Simulation summary

Crystal & Space group & Case & experiment & Functional & Remark & Result \\
\hline
In$_{2}$Ti & No. 123 & - & - & LDA & - & near-Fermi-level density of states (DOS, window half-width ≈ 0.4 eV) 0.938 states/eV per atom; spin polarization P close to the Fermi level 0.41 %; maximum atom-resolved spin moment 0.209 μ_B \\
Al$_{2}$AgTi & No. 187 & - & - & r2SCAN & - & lowest Γ-point phonon frequency excluding acoustic modes (imaginary reported as negative) 93.63 cm-1; ab-plane electron-phonon resistivity at 300 K 18.23 uOhm cm; c-axis ρ$_{e}$-ph at 300 K 62.34 uOhm cm; electron MFP at 300 K 8.213 nm \\
Sr2ZnAs2 & I4/mmm & - & - & PBEsol & - & average volume per atom 31 Å^3/atom \\
body-centered cubic K & - & at 2 GPa & K (bcc, Im-3m) at ambient pressure: a = 5.344 Å (298 K), density 0.86 g/cm³ & PBEsol & - & length of lattice vector a 4.714 angstrom; mass per unit volume 1.240 g/cm³; average nearest-neighbor distance ⟨d$_{NN}$⟩ 4.082 angstrom; d$_{min}$(K–first shell) 4.082 angstrom; maximum distance from K to its first-shell neighbors 4.082 angstrom; volume strain ε$_{V}$ -26.23 % \\
MgNi2Sb & Fm-3m & - & volume 13.84 Å³/atom (diffraction) & PBEsol & - & average volume per atom 14 Å^3/atom \\
gray antimony (Sb) & - & - & - & PBEsol & doubtful & near-Fermi-level density of states (DOS, window half-width ≈ 0.2 eV) 0.082 states/eV per atom; ρλ figure of merit for c-axis transport 87.53 10⁻¹⁶ Ω m² \\
blue gold (In$_{2}$Au) & - & +1% uniaxial strain along [001], other dimensions held & unstrained In2Au (Fm-3m): resistivity 6.3 μΩ cm (273 K) & r2SCAN & - & ab-plane electron-phonon resistivity at 300 K 8.333 uOhm cm; c-axis ρ$_{e}$-ph at 300 K 8.149 uOhm cm; e-ph coupling constant 0.426; electron MFP at 300 K 14.47 nm \\
WTa3 & P4/mmm & on the lattice of WMo3 & - & PW91 & - & near-Fermi-level density of states (DOS, window half-width ≈ 0.2 eV) 0.926 states/eV per atom; avg. Fermi velocity v$_{F}$ 6.381 10⁵ m/s \\